Computed values

- rock-salt CaO (space group Fm-3m): DFT (PBEsol) G$_{VRH}$ 80.20 GPa, Hill Young's modulus E$_{H}$ 195.5 GPa, C11 228.9 GPa, C12 59.23 GPa, C44 77.25 GPa, ω$_{max}$(Γ) of the simulation cell 386.1 cm-1; vs expt.: shear modulus 80.59 GPa (300 K), Young's modulus 200 GPa (ceramic), C11 226.2 GPa (B1, single crystal, 295 K), C12 62 GPa, C44 80.6 GPa (298 K, quoted from Dragoo and Spain)
- ordered In$_{0.5}$Ga$_{0.25}$Al$_{0.25}$Sb (space group P$\bar{4}$2m, tetragonal): DFT (PBEsol) ΔH$_{f}$ -0.08 eV per atom